First-principles data

We ran HSE06@PBE on the (010) surface of PbSnS2 [Amm2] (6.2 Å film) (remark: doubtful) and found that its calculated smallest direct gap is 1.837 eV. In experiments on MgSiN2 (Pna21), the smallest direct gap is 6.35 eV (film, optical transmittance). We ran AM05 on the chalcopyrite MgSiN2(110) surface (t_film = 4.9 Å) (remark: doubtful) and found that its calculated smallest direct gap is 1.796 eV. When the MgZn4SSe4(11-20) surface [R3m, no. 160] (t_film = 4.0 Å) is calculated with PBE, the calculated smallest direct gap is 2.431 eV. When ordered In0.5Ga0.5Se [R3m, no. 160] is calculated with HSE06@PBE (remark: doubtful: the step to a band edge, which was taken from another method's bands, may not hold here), the calculated smallest direct gap is 0.746 eV. When bulk HfSe2 (1T, P-3m1) is measured, the smallest direct gap is 2.02 eV (reflectivity). We ran PBE+D3(BJ) on a free-standing 2D crystal of CdI2-type HfSe2 (N = 3 layers) and found that its calculated smallest direct gap is 1.389 eV. As measured, bulk Sb2Se3 (phase not stated) has a smallest direct gap of 1.17 eV (polycrystal, stoichiometric). When a free-standing 2D crystal of rhombohedral Sb2Se3 [R-3m, no. 166] (N = 2 layers) is calculated with HSE06 (remark: doubtful: the step to a band edge, which was taken from another method's bands, may not hold here), the calculated smallest direct gap is 0.580 eV. In experiments on GeP (C2/m), the band gap is 0.9 eV. We ran PBE+D3 on GeP [C2/m, no. 12] and found that its calculated smallest direct gap is 0.355 eV. When Cd5STe4 [R3m] is calculated with LDA, the calculated smallest direct gap is 0.157 eV. We ran HSE06@PBE on PbSnBr4 [C2/m, no. 12] and found that its calculated smallest direct gap is 2.938 eV. We ran HSEsol on Mg2CdZn2S5 [R3m, no. 160] and found that its calculated smallest direct gap is 2.810 eV. Measurements on RbF (Fm-3m) find an optical gap of 9.5 eV (lowest absorption peak). When RbF [Fm-3m, no. 225] is calculated with HSE06@PBE, the calculated smallest direct gap is 8.374 eV. In experiments on CuI (F-43m), the band gap is 3.0 eV (approximate). We ran PBEsol+D3(BJ) on CuI [P3m1] and found that its calculated smallest direct gap is 1.533 eV.